Computed values

MS-PBEl run on PrIrPt [Imma, no. 74] finished: DOS within ~0.2 eV of EF = 0.990 states/eV per atom, DOS spin polarization near EF = 37.39 %, maximum spin magnetic moment on a single atom = 1.978 Bohr magnetons
WC run on CdZn₃S₄ [R3m, no. 160], under 6 GPa pressure finished: computed energy band gap = 1.60 eV [lab value: Cd0.25Zn0.75S (alloy, P63mc): band gap = 3.2 eV (film, optical absorption)]
GW (G0W0 from PBEsol) run on CsCl-type RhAl, -3% biaxial strain in (110), no Poisson relaxation finished: DOS within ~0.2 eV of EF = 0.212 states/eV per atom, mean carrier speed at the Fermi energy = 6.075 10⁵ m/s
optPBE-vdW run on ilmenite-type ZnGeO₃ [R3̄, no. 148] finished: atomic volume = 10.4 A^3/atom
DFT-r2SCAN run on Sc₃GaN₄ [I4/mmm, no. 139] finished: lattice constant a = 4.471 Å, c lattice constant = 8.845 Å, ρ_calc = 4.896 g/cm3, mean nearest-neighbour distance = 2.203 Å, minimum first-shell coordination distance d_min of N = 2.181 Å, maximum first-shell N–neighbour separation r_max = 2.241 Å
DFT-r2SCAN run on SrAl₂ [P4/nmm, no. 129] finished: lattice constant a = 4.486 Å, c lattice constant = 7.841 Å, ρ_calc = 2.980 g/cm3, mean nearest-neighbour distance = 2.936 Å [lab value: SrAl2 (orthorhombic, Imma): density = 3.12 g/cm³]
DFT-r2SCAN run on Mg3CdTeS3 [R3m], -0.5% uniaxial strain along [11-20] finished: lowest Γ-point phonon frequency excluding acoustic modes (imaginary reported as negative) = 64.52 1/cm, average high-frequency dielectric constant = 4.548, polarization-averaged long-wavelength refractive index = 2.133
DFT-r2SCAN run on Cd3HgSeTe3 [R3m] finished: harmonic mean of the directional hole effective masses = 0.131 mₑ
DFT-r2SCAN run on InB₃P₂As₂ [P3m1, no. 156] (remark: without LO-TO splitting) finished: highest-frequency Γ mode without LO–TO splitting = 771 1/cm
PET-OMAD-S (machine-learned potential) run on Pd₃Cd [Pmm2, no. 25] finished: ΔHf = -0.24 eV atom⁻¹
DFT-PBEsol run on CsPS2 [R-3m] finished: θD from the mean sound velocity = 338.2 K
DFT-PBEsol run on SnMoGe₂ [Pmc2₁, no. 26], fixed SnPbGe₂ cell (remark: without LO-TO splitting) finished: highest-frequency Γ mode without LO–TO splitting = 266 1/cm